Computed values

## BiI₆Na₂Tl (R3, No. 146)
vdW-DF-C09 results
theoretical electronic band gap: 2.1 eV

## Al4GaN5 (Immm), -3.6% biaxial strain in the (001) plane
r2SCAN+D4 results
strain energy per atom: 51.30 meV atom⁻¹
average in-plane stress (tensile positive): -28.86 GPa

## zinc-blende BeTe, +0.75% uniaxial strain along [001]
GFN1-xTB (tight binding) results
strain energy per atom: 0.395 meV atom⁻¹
uniaxial stress (tension positive): 0.796 GPa

## Au₂GeMg₂Si₃Sr₂ (C2, No. 5)
AM05 results
density of states within about 0.4 eV of the Fermi energy: 0.236 states/eV per atom

## Ba₂O₉Sc₄Sr (R3̄m, No. 166)
B3PW91 results
remark: doubtful: it includes the strain energy of another functional's geometry
formation energy referenced to the R3̄m phases of Ba₃Sc₄O₉ and Sr₃Sc₄O₉: 12.60 meV atom⁻¹

## TiMoN (P4/nmm)
optB88-vdW results
enthalpy of formation: -1.4 eV atom⁻¹

## AuCsMgTe₂ (Cmme, No. 67), +3% biaxial strain in the (010) plane
SevenNet-0 (machine-learned potential) results
volume per atom: 40 Å³ per atom

## Heusler MnRh₂Sn
PBEsol results
lowest zone-center optical phonon frequency (negative if imaginary): 160.9 cm^-1

## Ge₃SiTiW (Cm, No. 8)
HISS+SOC results
density of states within about 0.2 eV of the Fermi energy: 0.244 states/eV per atom

## BeSb₄Si₂Zn (I4̄, No. 82)
PET-OMat-S (machine-learned potential) results
Hill shear modulus: 34.89 GPa
isotropic Young's modulus in the Voigt–Reuss–Hill (VRH) scheme: 86.40 GPa
C11: 87.47 GPa
C12: 39.01 GPa
C13: 38.25 GPa
C33: 89.22 GPa

## Cd6S3Se2Te (P3m1)
Stillinger-Weber (force field) results
remark: without LO-TO splitting
highest-frequency Γ mode without LO–TO splitting: 364 cm^-1

## K2NaNbSe4 (I-42m)
HSE06 results
theoretical electronic band gap: 2.4 eV

## FePb₂ (I4/mcm, No. 140)
PET-OMat-S (machine-learned potential) results
remark: without LO-TO splitting
highest-frequency Γ mode without LO–TO splitting: 135 cm^-1

## CuPdV₂ (P4/mmm, No. 123), on the lattice of V2NiCu
r²SCAN results
density of states within about 0.2 eV of the Fermi energy: 0.893 states/eV per atom
Fermi velocity averaged over the Fermi surface: 3.741 10⁵ m/s
Drude plasma energy ħω_p averaged over directions: 5.838 eV
intraband plasma frequency ωp (E ∥ ab): 6.355 eV
intraband plasma energy for polarisation parallel to the c axis: 4.633 eV
mean ρ0 × λ over crystal directions: 6.572 10⁻¹⁶ Ω m²

## AlInO₃ (R3̄, No. 148)
r2SCAN+D3(BJ)-ATM results
effective mass of electrons: 0.30 m0

## S₂Se₄Sn₂Zr (P3m1, No. 156)
rVV10 results
volume per atom: 26 Å³ per atom

## Cu2InGaTe4 (I-4)
r2SCAN0 results
theoretical Eg^dir: 2.349 eV
lab value: Cu2InGaTe4 (alloy, I-42d): band gap = 1.27 eV (film, optical absorption)

## ScAu4Al (F-43m)
WC results
volume per atom: 19 Å³ per atom

## CoMo₂Rh (Pmmm, No. 47)
r²SCAN results
remark: without LO-TO splitting
highest-frequency Γ mode without LO–TO splitting: 241 cm^-1

## Al₃Zn (C2/m, No. 12)
PET-MAD-S 1.6 (machine-learned potential) results
enthalpy of formation: 0.0 eV atom⁻¹

## K2NaI2Br (Immm)
HSE06 results
mass per unit volume: 3.054 g/cm^3
average nearest-neighbor distance: 3.252 Å
a-axis lattice constant: 4.712 Å
b: 6.970 Å
c-axis lattice parameter: 14.40 Å
I–neighbour distance averaged over the 6 closest atoms: 3.439 Å

## Cu3Pt (Pm-3m)
MS2 results
enthalpy of formation: -0.1 eV atom⁻¹
lab value: formation enthalpy = -43.2 kJ/mol

## Mo₂NbRu (P4/mmm, No. 123)
PBEsol results
volume per atom: 15 Å³ per atom

## MgPb₂S₄Sn (P2/m, No. 10)
PBEsol results
B0: 63 GPa